[PBE] PdPtCo2 (Cmmm, orthorhombic): lattice constant a = 5.365 Å, b-axis length = 7.448 Å, c = 2.680 Å, volumetric mass density = 13.01 g/cm^3, nearest-neighbor distance averaged over all atoms = 2.657 Å, shortest Pt nearest-neighbour distance = 2.657 Å
[r2SCAN] CdSnO3 (C2/m), +2.4% uniaxial strain along [010], other dimensions held: calculated band gap = 1.23 eV; vs experiment: unstrained CdSnO3 (Pnma): band gap 3.0 eV (powder)
[PBE] G-phase Ni16Sc6Ge7: lattice constant a = 11.63 Å; vs experiment: a = 11.663 Å (Mg6Cu16Si7 type)
[rVV10] Ge2VSbTe5 (P3m1, trigonal): average volume per atom = 29.2 Å3/atom
[r2SCAN] MgSiO3 (R3c): calculated band gap = 5.71 eV; vs experiment: MgSiO3 (enstatite, Pbca): band gap 8.8 eV (300 K, normal-incidence specular reflectance)
[PBE] SnCdSi2O7 (C2, monoclinic), +1.5% biaxial strain in the (001) plane: lattice constant a = 6.959 Å, b-axis length = 8.770 Å, c = 4.649 Å, volumetric mass density = 4.798 g/cm^3, nearest-neighbor distance averaged over all atoms = 1.737 Å, shortest Sn nearest-neighbour distance = 2.070 Å
[r2SCAN] Ga2AlN3 (R3): calculated smallest direct gap = 3.095 eV; vs experiment: Ga2AlN3 (alloy, P63mc): band gap 4.09 eV (film, photoluminescence peak)
[MACE-MPA-0 (machine-learned potential)] PdFe (Pm-3m, cubic) (remark: not the ground state; without LO-TO splitting): highest phonon wavenumber at q = 0 (without LO–TO splitting) = 178 cm^-1
[PBEsol] GeSe, sheet, +1% biaxial strain in its plane: nearest-neighbor distance averaged over all atoms = 2.501 Å, thickness d from the bottommost to the topmost atom = 2.623 Å, shortest Ge nearest-neighbour distance = 2.501 Å, first-shell Ge bond distance (max.) = 2.673 Å
[r2SCAN] FeMgGeO4 (Pnma, orthorhombic): largest on-site spin moment = 3.650 μ_B
[GFN1-xTB (tight binding)] AlB3As4 (Imm2, orthorhombic), at 2 GPa (remark: doubtful: it relaxed to a cell whose proportions differ from the given one's by over 8%): calculated band gap = 0.00 eV
[PBEsol] Cr2CuS4 (P2/m, monoclinic): total magnetic moment per atom = 0.72 μB per atom; vs experiment: Cr2CuS4 (spinel, Fd-3m): saturation moment per atom 0.654 μB (4 K)
[PBEsol] CdZn5S3Se3 (Cm), -1% biaxial strain in the (001) plane: average volume per atom = 21.5 Å3/atom
[PBEsol] GaSbPAs (R3m, rhombohedral) (remark: without LO-TO splitting): highest phonon wavenumber at q = 0 (without LO–TO splitting) = 368 cm^-1
[LDA] CdZn6Se3Te4 (R3m): average volume per atom = 25.7 Å3/atom
[PBE+D3(BJ)] Sb2Sr2ZnFe2O8 (I4/mmm): average volume per atom = 13.5 Å3/atom
[PBE] Ag2RhMn (Fm-3m, cubic), at 3 GPa (remark: doubtful): average volume per atom = 15.9 Å3/atom
[GW (G0W0@PBE)] CrWS2Se2 (P3m1, trigonal), -3% biaxial strain in the (0001) plane, other dimensions held: calculated band gap = 1.02 eV
[PBE] Co2Si (P6_3/mmc, hexagonal), at 3 GPa: electronic density of states near the Fermi level (within about 0.2 eV) = 0.911 states/eV per atom
[PBEsol] MgZnTe2 (R3m), at 0.5 GPa (remark: without LO-TO splitting): highest phonon wavenumber at q = 0 (without LO–TO splitting) = 270 cm^-1
[optB88-vdW] rock-salt TiN: enthalpy of formation = -2.03 eV/atom; vs experiment: formation enthalpy -338 kJ/mol, or -1.75 eV/atom (rock-salt (B1), 293 K)
[PBE+D2] AlN (Fm-3m), -1.6% biaxial strain in the (111) plane: calculated band gap = 4.65 eV; vs experiment: unstrained AlN (phase not stated): band gap 6.3 eV (5 K)
[PBEsol] CuLaOSe (P4/nmm, tetragonal), -1.5% biaxial strain in the (110) plane (remark: without LO-TO splitting): highest phonon wavenumber at q = 0 (without LO–TO splitting) = 457 cm^-1
[LAK] ordered Zr0.5Ti0.5SeTe (P2/m, monoclinic), -2.4% biaxial strain in the (001) plane: electronic density of states near the Fermi level (within about 0.2 eV) = 0.239 states/eV per atom
[LDA] ordered Ga0.75Al0.25N (P3m1, trigonal), -0.5% biaxial strain in the (0001) plane: out-of-plane strain normal to (0001) = 0.254 %
[WC] NbTaSe5 (Pm, monoclinic): calculated band gap = 0.00 eV
[TPSS] cubic Rh2NiO4 (remark: not the ground state): total magnetic moment per atom = 0.00 μB per atom
[CHGNet 0.3.0 (machine-learned potential)] ordered Ge0.25Si0.75 (P3m1, trigonal), +1.5% biaxial strain in the (0001) plane: average volume per atom = 21.5 Å3/atom
[r2SCAN] Ru3IrO8 (Cmmm) (remark: doubtful): first-shell O bond distance (max.) = 2.003 Å
[PBE] Ti2CN (R-3m, rhombohedral), +1.2% uniaxial strain along [1-100]: average volume per atom = 9.9 Å3/atom
[PBE] ordered Mg0.25Cd0.25Zn0.5S (P3m1, trigonal), +1.5% uniaxial strain along [11-20], other dimensions held: direction-averaged hole mass m_h (harmonic mean) = 0.522 m0, strain-induced change in total energy = 1.153 meV/atom, applied uniaxial stress (σ > 0 for tension) = 1.367 GPa
[PBE] zinc-blende CdTe (F-43m, cubic), +2.4% biaxial strain in the (001) plane, other dimensions held: nearest-neighbor distance averaged over all atoms = 2.912 Å, shortest Cd nearest-neighbour distance = 2.912 Å, first-shell Cd bond distance (max.) = 2.912 Å